compound  symmetry  functional  volume [Å^3/atom]  experimental value
AlIn3N4  P-43m  revTPSS  14.3  -
PbSnS2  R-3m  PBE  26.0  -
1T-SnSSe  -  PBE+D3(BJ)  24.0  -
InBi2GaO6  R3  PBE  13.8  -
Al2In2Sb3N  Cmm2  MACE-MPA-0 (machine-learned potential)  26.4  -
ordered Cd0.5Zn0.5Te  R3m  bond-order (force field)  30.7  -
Ba2ZrSnO6  P4/mmm  PBE  14.8  -
Ga4Al2P3N3  Pm  PBEsol  15.2  -
Si3GeSn2  Imm2  PBEsol  24.9  -
TlSbPBr  R3m  PBEsol  27.4  -
Zr4Ti2NbMoSi8  Cm  PBE  16.3  -
cubic silver oxide  Pn-3m  PBE+D3(BJ)  18.2  volume = 17.50 Å³/atom (diffraction)
SnPbGe2  R3m  PBE  31.5  -
HfTaB2  P4/mmm  PBEsol  12.7  -
diamond cubic Si  Fd-3m  vdW-DF-cx  20.7  volume = 20.02 Å³/atom (diffraction)
rock salt indium nitride  -  PBE  13.0  InN (P63mc): volume = 15.39 Å³/atom (diffraction)
YIn3N4  Pm-3m  rev-vdW-DF2  13.6  -
PZT 50/50  Amm2  PBEsol  13.4  -
Ti2CO  R-3m  PBEsol  9.8  -
ordered PdSe0.25S1.75  R3  PBE  18.0  -
fcc Ca  Fm-3m  PBE  42.3  volume = 43.34 Å³/atom (diffraction)
ordered AlP0.5Sb0.5  P3m1  PBE+D3(BJ)  24.7  -
SnPbSi2Ge4  I-4  PET-OMAD-S (machine-learned potential)  25.1  -
NaLiY2Se4  C2/m  PBEsol  23.6  -
Sn3Se2S4  P-1  r2SCAN+D3(BJ)  24.1  -
AlIn2GaTe4  I422  PET-OMat-S (machine-learned potential)  30.7  -
Ga3AlP3As  Cm  PBEsol  20.8  -
Zn2SnSiO6  R3  MACE-MPA-0+D3(BJ) (machine-learned potential)  10.4  -
BiSb3Se2Te3S  Cm  PET-OMAD-S+D3(BJ) (machine-learned potential)  27.3  -
ordered CdS0.8Se0.2  R3m  PBEsol  25.4  -
Sr2ZrTiO6  P4/mmm  rigid-ion Morse (force field)  13.2  -
Ga5AlP3N3  Cm  PBEsol  15.1  -